{"formula": "FeCo4Al3", "sg": "P4/mmm", "xc": "r2SCAN", "calculated band gap [eV]": 0.00}
{"formula": "(111)-oriented MnCo2P surface", "sg": "Fm-3m", "xc": "r2SCAN", "surface energy [J/m2]": 2.00}
{"formula": "TiCo2Pt", "sg": "Fm-3m", "xc": "r2SCAN", "energy of formation [eV/atom]": -0.34}
{"formula": "Cr5B", "sg": "P-3m1", "xc": "r2SCAN", "net moment [μB/atom]": 0.50}
{"formula": "Fe5Pt2", "sg": "C2/m", "xc": "r2SCAN", "density [g/cm³]": 12.20, "energy above competing phases [meV/atom]": 28, "cohesive energy [eV/atom]": 5.15, "states at Fermi level [per eV per atom]": 0.70}
{"formula": "RhAu3Sb2", "sg": "R-3m", "xc": "r2SCAN+rVV10", "calculated band gap [eV]": 0.00}
{"formula": "Zr8O3N2", "sg": "C2/m", "xc": "r2SCAN", "density [g/cm³]": 6.93, "energy above competing phases [meV/atom]": 56, "cohesive energy [eV/atom]": 6.83, "states at Fermi level [per eV per atom]": 0.30}
{"formula": "Cu2NiCl6", "sg": "C2/m", "xc": "r2SCAN+U", "largest atomic moment [μB]": 1.66, "magnetisation [T]": 0.00, "lead of parallel spins over the best other order [meV per magnetic atom]": -20}
{"formula": "face-centered cubic platinum", "xc": "r2SCAN", "calculated band gap [eV]": 0.00, "measured": "band gap = 0 eV (a metal, no gap)"}
{"formula": "CoCu", "sg": "P-6m2", "xc": "r2SCAN", "energy of formation [eV/atom]": 0.13}
{"formula": "perovskite magnesium metagermanate", "xc": "r2SCAN", "bulk modulus [GPa]": 216, "measured": "bulk modulus = 229 GPa (perovskite)"}
{"formula": "La2RuZn2Si3", "sg": "Amm2", "xc": "r2SCAN+rVV10", "energy of formation [eV/atom]": -0.60}
{"formula": "AgGaSn2Bi4", "sg": "Cm", "xc": "r2SCAN+rVV10", "energy of formation [eV/atom]": 0.01}
{"formula": "Cu2RhTiO6", "sg": "P1", "xc": "r2SCAN", "volume [Å³/atom]": 10.4}
{"formula": "Hf3V7MnAl", "sg": "P3m1", "xc": "r2SCAN", "bulk modulus [GPa]": 98}
{"formula": "Ba4Zn5Ge29", "sg": "F-43m", "xc": "r2SCAN", "largest atomic moment [μB]": 0.19, "magnetisation [T]": 0.02, "size of the spin polarisation at Fermi level [%]": 26}
{"formula": "FeGa2S5", "sg": "Pnnm", "xc": "r2SCAN+rVV10", "energy of formation [eV/atom]": -0.58}
{"formula": "Al6Ge", "sg": "C222", "xc": "r2SCAN", "energy of formation [eV/atom]": 0.03}
{"formula": "SrO2 (strontium dioxide)", "sg": "C2", "xc": "r2SCAN", "energy of formation [eV/atom]": -1.86, "measured": "SrO2 (I4/mmm): formation enthalpy = -633.4 kJ/mol (298 K)"}
{"formula": "V2O3", "sg": "Ibca", "xc": "r2SCAN+U", "largest atomic moment [μB]": 1.54, "magnetisation [T]": 0.00, "lead of parallel spins over the best other order [meV per magnetic atom]": -3.1, "measured": "V2O3 (monoclinic, C2/c): ordered moment = 1.2 μB (for V, neutron diffraction)"}
{"formula": "PbFe2O4", "sg": "Ama2", "case": "transition: Néel", "xc": "HSE06 fit to orders, Monte Carlo", "Néel temperature by the fit to orders in HSE06 [K]": 727}
{"formula": "Sr2Mo2O7", "sg": "R3m", "case": "j: 0.2, double counting: following, bands: r2scan, kelvin: 600", "xc": "r2SCAN+DMFT at 600 K with J = 0.2 eV, paramagnetic", "paramagnet's gap by DMFT [eV]": 0.0, "mass enhancement by DMFT": 1.46, "electronic heat capacity coefficient γ by DMFT, per formula unit [mJ/(mol K²)]": 46.1, "paramagnet's largest lasting local moment along one axis by DMFT [μB]": 0.50, "largest instantaneous local moment along one axis by DMFT [μB]": 1.58}
{"formula": "BaFe4O7", "sg": "Pmmn", "xc": "r2SCAN+U", "net moment [μB/atom]": 0.00}
{"formula": "Be2C", "sg": "Fm-3m", "xc": "diffusion Monte Carlo on cohesion (with LDA's fixed nodes)", "cohesive energy by diffusion Monte Carlo [eV per atom]": 5.06, "measured": "cohesive energy = 5.12 eV per atom (cubic, atomization energy from thermochemical data at 298 K)"}